Computed values

With PBEsol, fully quasi-harmonic, we obtain for NbWB2 [Amm2] a PBEsol orientation-averaged coefficient of linear thermal expansion α at 300 K in the full quasiharmonic approximation of 5.3 ppm/K.
Calculations on SnGeOF2 [C2/m] with rev-vdW-DF2 yield a volumetric mass density of 4.54 g/cc.
With DFT (r2SCAN), we obtain for Sc2Cr3Si4 [Pnma] (wavelength: 250, thickness: 10) a b* of 1, a C* value in CIELAB colour space of 1, a solar-weighted absorptance of a planar surface of 49 %, a T_vis (daylight, 10 nm thick film) of 24 %, a spectral width of the hyperbolic region of 0.00 eV and a reflectance contrast between polarisations at 250 nm of 3 points.
With DFT (r2SCAN), we obtain for TlCrS2 [R-3m] a calculated energy band gap of 0.00 eV.
With DFT-PBEsol, we obtain for Y2AsTe3 [P-4m2] an electron-phonon-coupling-weighted log-average phonon energy of 13.1 meV and an electron–phonon coupling constant times mean square phonon energy of 68 meV².
With HSE06+D3, we obtain for YZnCCl [P-3m1] a magnetic moment of 0.00 Bohr magnetons per atom.
Calculations on joséite-B (Bi4Te2S) with r2SCAN+rVV10 yield an E_f of -0.23 eV atom⁻¹.
Calculations on Sr3Sc2O5I2 [Cmcm] with DFT (r2SCAN) yield a m*_DOS,h of 5.44 m_0, an energy separation to the next band at the valence band maximum of 0.00 eV, a smallest separation ΔE_min to the next band for near-edge hole states of 0.00 eV, a splitting between the spin-up and spin-down valence band maxima of 0.00 eV, a heavier-to-lighter carrier mean effective mass ratio of 1.39 and an average effective mass of the heavier carrier of 1.23 m_0.
With DFT (r2SCAN), we obtain for La2(O2)3 [Pm-3] a volume per atom of 12.7 A^3/atom.
In experiments on SrCu2O2 (I41/amd), the band gap is 3.2 eV (p-type). Calculations on SrCu2O2 [I4_1/amd] with hybrid DFT (HSE06) yield a calculated E_g^dir of 3.18 eV.
In the lab, Ca3WO6 (P21/c) shows a band gap of 3.6 eV (powder, diffuse reflectance). With DD-r2SCANH with spin-orbit coupling, we obtain for double perovskite tricalcium tungstate a calculated energy band gap of 5.65 eV.
Calculations on cubic perovskite barium tin oxide with r2SCAN with independent particles and G0W0's gap, where absorption reaches 1 per μm (remark: by direct transitions alone, 0.47 eV above the indirect gap) yield an optical absorption edge taken at α = 1 μm⁻¹ of 3.44 eV.
Calculations on Sc6RuTe2 [P-62m] with DFT (r2SCAN) yield a volume per atom of 22.1 A^3/atom.
With r2SCAN+rVV10, we obtain for HfZr2N4 [R-3m] an ε(0) of 64.0.
Calculations on CuBS2 [I-42d] (temperature: 300) with Boltzmann equation in PET-MAD, on a structure that the potential relaxed and DFT didn't yield a relative coherence contribution to the lattice thermal conductivity at 300 K (BTE, machine-learned potential) of 2 %, a 4-phonon scattering normalised by total scattering for heat-transporting modes at 300 K (phonon Boltzmann equation, MLFF) of 9 % and a κ-weighted median phonon MFP (MLIP, BTE, 300 K) of 165.2 nm.
Calculations on Li6BaCu3 [P6/mmm] with DFT (r2SCAN) yield an E_f of -0.02 eV atom⁻¹.
Calculations on CsNi2Se3 [R-3m] with r2SCAN+rVV10 yield an ε(0) of 14.4.
With r2SCAN+U, we obtain for Li2AgUO4 [I4/mmm] a volumetric mass density of 7.30 g/cc.
With DFT (r2SCAN), we obtain for GaAlN2 [Pna2_1] a m_h* along the heaviest direction of 2.54 m_0, an energy separation to the next band at the valence band maximum of 0.06 eV, a minimum interband spacing to the next-higher band over near-edge electron states of 2.18 eV and a smallest separation ΔE_min to the next band for near-edge hole states of 0.00 eV.
Calculations on LiBH3 [C2/c] with DFT (r2SCAN) yield a wavenumber of the most intense Raman band in the 1500–3000 cm⁻¹ region of 2344 1/cm, a dS/dΩ of the strongest Raman line within 1500–3000 cm⁻¹ of 226.1 10⁻⁹ per cm and steradian, a combined scattering efficiency of all Raman peaks from 1500 to 3000 cm⁻¹ (longitudinal optical phonons omitted) of 721.1 10⁻⁹ per cm and steradian and a fraction of the full spectrum's integrated Raman intensity due to the strongest line from 1500 to 3000 cm⁻¹ of 23 %.
In experiments on SiSe2 (phase not stated), the band gap is 2.4 eV. With r2SCAN+rVV10, we obtain for silicon(IV) selenide [Pna2_1] a calculated energy band gap of 2.57 eV.
With hybrid DFT (HSE06), we obtain for Sc2CI2 [P-3m1] a calculated E_g^dir of 1.97 eV.
Calculations on Cs4HgTeF4 [P-1] with rev-vdW-DF2 yield a volume per atom of 29.9 A^3/atom.
With DFT (r2SCAN), we obtain for dipotassium oxalate [Cmmm] (remark: without LO-TO splitting) an ω_max(Γ) of 1643 1/cm.
With DFT (r2SCAN), we obtain for BaBiCuS3 [Cmcm] a magnetic moment of 0.00 Bohr magnetons per atom.
With DFT (r2SCAN), we obtain for PbP [R3m] a calculated E_g^dir of 0.48 eV.
Calculations on Mg2Zn3Si4As9 [C2] with DFT (r2SCAN) yield a volume per atom of 22.4 A^3/atom.
With r2SCAN, for the best-conducting or the mean polarisation, we obtain for RbSe [P6_3/m] a ħω at interband Im ε = 1 (best-conducting or mean polarization) of 3.49 eV and an energy ħω_pl of the lowest plasma resonance (highest-conductivity or mean polarisation) of 1.87 eV.
With PBEsol against the same mixture, we obtain for CaBeGe [P4/nmm] (compare: mixture) a ΔE vs. competing-phase mixture (PBEsol) of 55 meV atom⁻¹.
Calculations on K2PdH4F8 [P-1] with r2SCAN+rVV10 yield an E_f of -2.04 eV atom⁻¹.
Calculations on InRhO3 [Pnma] with DFT (r2SCAN) yield a volumetric mass density of 8.00 g/cc, an energy above the lowest-energy combination of other phases of 47 meV atom⁻¹ and an atomization energy per atom of 4.60 eV atom⁻¹.
With at 0 K, r2SCAN, we obtain for NaYP2O7 [P21] a maximum r_ij^S of 1.51 pm/V, a maximum clamped n³r/ε (ε along the applied field) of 0.81 pm/V and a n³r^S in the optimum orientation of 6.0 pm/V.